Sn3CuAu2 [C2/m] | PET-MAD-S 1.6 (machine-learned potential) (remark: without LO-TO splitting) | highest-frequency Γ mode without LO–TO splitting 204 cm^-1
ordered In0.8Al0.2Sb [R3m] | PET-OMat-S (machine-learned potential) (remark: without LO-TO splitting) | highest-frequency Γ mode without LO–TO splitting 294 cm^-1
wurtzite GaAs [P63mc], -2% biaxial strain in the (10-10) plane | Tersoff (force field) (remark: without LO-TO splitting) | highest-frequency Γ mode without LO–TO splitting 361 cm^-1; vs experimental value: GaAs (P63mc): highest zone-centre phonon 267 cm⁻¹ (nanostructure, Raman scattering at room temperature)
NbLaBa2Se6 [C2/m] | SevenNet-l3i5 (machine-learned potential) (remark: without LO-TO splitting) | highest-frequency Γ mode without LO–TO splitting 242 cm^-1
MnAuSb [F-43m] | MACE-MPA-0 (machine-learned potential) (remark: not the ground state; without LO-TO splitting) | highest-frequency Γ mode without LO–TO splitting 116 cm^-1
ordered Ge0.25Si0.75 [P-6m2] | GFN1-xTB (tight binding) (remark: without LO-TO splitting) | highest-frequency Γ mode without LO–TO splitting 442 cm^-1; vs experimental value: Ge0.25Si0.75 (diamond-type random alloy, Fd-3m): highest zone-centre phonon 502 cm⁻¹ (film, 300 K, Raman scattering)
wurtzite CdSe | PBE+D3 (remark: without LO-TO splitting) | highest-frequency Γ mode without LO–TO splitting 186 cm^-1
ordered CdS0.5Se0.5 [P3m1] | DFT-PBE (remark: without LO-TO splitting) | highest-frequency Γ mode without LO–TO splitting 248 cm^-1
ordered Ge0.625Si0.375 [P3m1], ε_[0001] = -2.4%, uniaxial | PET-OMat-S (machine-learned potential) (remark: without LO-TO splitting) | highest-frequency Γ mode without LO–TO splitting 465 cm^-1
Ga3InAs2Sb2 [P3m1], under biaxial strain of +0.8% in the (0001) plane | DFT-PBE (remark: without LO-TO splitting) | highest-frequency Γ mode without LO–TO splitting 233 cm^-1
SnCdSeTe [P4/mmm] | PET-MAD-S 1.6 (machine-learned potential) (remark: without LO-TO splitting) | highest-frequency Γ mode without LO–TO splitting 108 cm^-1
InAgCa2 [Amm2] | DFT-PBE (remark: without LO-TO splitting) | highest-frequency Γ mode without LO–TO splitting 172 cm^-1
TaAlO4 [P-4m2] | DFT-PBEsol (remark: without LO-TO splitting) | highest-frequency Γ mode without LO–TO splitting 771 cm^-1
ZrNbPb2O6 [P4/mmm], lattice fixed to that of Pb2NbTiO6 | SevenNet-l3i5 (machine-learned potential) (remark: without LO-TO splitting) | highest-frequency Γ mode without LO–TO splitting 771 cm^-1
NbNaSe2 [P63/mmc] | vdW-DF-cx (remark: without LO-TO splitting) | highest-frequency Γ mode without LO–TO splitting 313 cm^-1
TiCaAsI [Pmm2] | PET-OMat-S (machine-learned potential) (remark: doubtful: it relaxed to a cell whose proportions differ from the given one's by over 8%; without LO-TO splitting) | highest-frequency Γ mode without LO–TO splitting 283 cm^-1
scacchite (MnCl2) [R-3m] | rev-vdW-DF2 (remark: not the ground state; without LO-TO splitting) | highest-frequency Γ mode without LO–TO splitting 246 cm^-1; vs experimental value: highest zone-centre phonon 234.5 cm⁻¹ (298 K, A1g mode, Raman)
Sc3InN4 [Cmmm], -1.2% biaxial strain in the (001) plane | DFT-PBEsol (remark: without LO-TO splitting) | highest-frequency Γ mode without LO–TO splitting 634 cm^-1
NiMoWNb [F-43m] | MACE-MPA-0 (machine-learned potential) (remark: without LO-TO splitting) | highest-frequency Γ mode without LO–TO splitting 185 cm^-1
Tl4GaAlSb6 [Pm] | PET-OMat-S (machine-learned potential) (remark: without LO-TO splitting) | highest-frequency Γ mode without LO–TO splitting 271 cm^-1
TaNb2C3 [R32] | revPBE (remark: without LO-TO splitting) | highest-frequency Γ mode without LO–TO splitting 507 cm^-1
fluorite-type CuAl2, under biaxial strain of -1% in the (001) plane | DFT-r2SCAN (remark: without LO-TO splitting) | highest-frequency Γ mode without LO–TO splitting 303 cm^-1
ordered Mg0.75Zn0.25O [Cmmm], under biaxial strain of -2% in the (001) plane | MACE-MPA-0 (machine-learned potential) (remark: without LO-TO splitting) | highest-frequency Γ mode without LO–TO splitting 555 cm^-1
WC-type MoC, under 9 GPa pressure | PET-OMat-S (machine-learned potential) (remark: without LO-TO splitting) | highest-frequency Γ mode without LO–TO splitting 609 cm^-1
Al2Ga2AsSb3 [R3m] | DFT-PBEsol (remark: without LO-TO splitting) | highest-frequency Γ mode without LO–TO splitting 330 cm^-1
hexagonal NiSe, under 7.5 GPa pressure | DFT-r2SCAN (remark: without LO-TO splitting) | highest-frequency Γ mode without LO–TO splitting 246 cm^-1
AlCuCs2Cl6 [P4/mmm] | PET-OMAD-S (machine-learned potential) (remark: without LO-TO splitting) | highest-frequency Γ mode without LO–TO splitting 461 cm^-1
GaAlAsSb [P3m1], +2% biaxial strain in the (0001) plane, other dimensions held | DFT-PBEsol (remark: without LO-TO splitting) | highest-frequency Γ mode without LO–TO splitting 304 cm^-1
C15 Al2Sc | PET-OMat-S (machine-learned potential) (remark: without LO-TO splitting) | highest-frequency Γ mode without LO–TO splitting 460 cm^-1
Hg6TaMg [P-6m2] | PET-OMat-S (machine-learned potential) (remark: without LO-TO splitting) | highest-frequency Γ mode without LO–TO splitting 200 cm^-1
Co2NI [P3m1] | MACE-MPA-0 (machine-learned potential) (remark: without LO-TO splitting) | highest-frequency Γ mode without LO–TO splitting 474 cm^-1
IrSi2 [Fm-3m], -1.2% uniaxial strain along [001] | DFT-PBEsol (remark: without LO-TO splitting) | highest-frequency Γ mode without LO–TO splitting 322 cm^-1